DFT results

Calculations on Sn₄FeMn in P4/nbm, no. 125 with r²SCAN yield a volume of 20.1 Å³/atom. With r²SCAN, we obtain for FeNi3H in Pm-3m a volume of 9.1 Å³/atom. With PBEsol, we obtain for K3Ni6Ge2P4 in Cm a volume of 19.2 Å³/atom. With r²SCAN, we obtain for V₂LiS₄ in C2/m, no. 12 a volume of 17.2 Å³/atom. Calculations on Zr3Ir2Si in Fd-3m with r²SCAN yield a volume of 17.9 Å³/atom. Calculations on Ho₂Sr₃O₆ in R3̄c, no. 167 with HSE06 yield a volume of 15.8 Å³/atom. With PBE, we obtain for LiCaGaF6 in P-31c a volume of 12.7 Å³/atom. With PBE, we obtain for NiMnSi in F4̄3m, no. 216 a volume of 13.5 Å³/atom. With r²SCAN, we obtain for chalcopyrite copper aluminum diselenide a volume of 21.6 Å³/atom. When it is measured, the volume is 21.54 Å³/atom (diffraction). Calculations on PtZrAs in F4̄3m, no. 216 (without spin polarization) with r²SCAN yield a volume of 20.2 Å³/atom. With r²SCAN, we obtain for AgRbSe in P6₃/mmc, no. 194 a volume of 29.7 Å³/atom. With r2SCAN+rVV10, we obtain for Zr₂Sc₃Na₃Se₁₀ in Cm, no. 8 a volume of 25.4 Å³/atom. With r²SCAN, we obtain for Cs3Pd6S8 in Amm2 a volume of 28.4 Å³/atom. With r2SCAN+rVV10, we obtain for BiYO₂Cl₂ in P4mm, no. 99 a volume of 17.5 Å³/atom. Calculations on Pb₂GeSe₄ in Ama2, no. 40 with HSEsol yield a volume of 27.4 Å³/atom. Calculations on L21 AlNbNi₂ with r²SCAN yield a volume of 13.2 Å³/atom. Calculations on Cs₃SbS₂F₄ in P1, no. 1 with r2SCAN+rVV10 yield a volume of 26.5 Å³/atom. Calculations on NbAgF₆ in R3̄, no. 148 with r²SCAN yield a volume of 16.1 Å³/atom. With optB86b-vdW, we obtain for GaBiO₃ in Cm, no. 8 a volume of 13.2 Å³/atom. With r²SCAN, we obtain for BaRh2AsP in P4/nmm a volume of 20.6 Å³/atom. With r²SCAN, we obtain for L12 Mn₃Sb a volume of 16.3 Å³/atom. With r2SCAN+U, we obtain for CrNbVO6 in P42nm a volume of 10.5 Å³/atom. With r2SCAN+U+rVV10, we obtain for MnWI5 in C2221 a volume of 37.8 Å³/atom. With PBE, we obtain for Be₅Hf in P6/mmm, no. 191 a volume of 10.2 Å³/atom. Calculations on IrSn₂CsS₆ in P3̄1m, no. 162 with PBE yield a volume of 31.1 Å³/atom. Calculations on PH4Cl in P4/nmm with r2SCAN+D4 yield a volume of 11.4 Å³/atom. With r²SCAN, we obtain for strontium bromapatite (Sr₅P₃O₁₂Br) a volume of 14.8 Å³/atom. Measurements on it find a volume of 14.79 Å³/atom (293 K, diffraction). Calculations on Ti₂Si₃O₁₀ in Fdd2, no. 43 with r²SCAN yield a volume of 12.1 Å³/atom. With r²SCAN, we obtain for calcium iridate in Cmcm, no. 63 a volume of 11.3 Å³/atom. When CaIrO3 (Cmcm) is measured, the volume is 11.34 Å³/atom (diffraction). With r2SCAN+U, we obtain for Th₂CeO₆ in P3̄m1, no. 164 a volume of 14.2 Å³/atom. Calculations on CoFe₃Ta₂ in P6₃/mmc, no. 194 with r²SCAN yield a volume of 13.3 Å³/atom. With PBE, we obtain for cubic perovskite Rh₃YB a volume of 14.8 Å³/atom. Experiment gives it a volume of 14.44 Å³/atom (diffraction).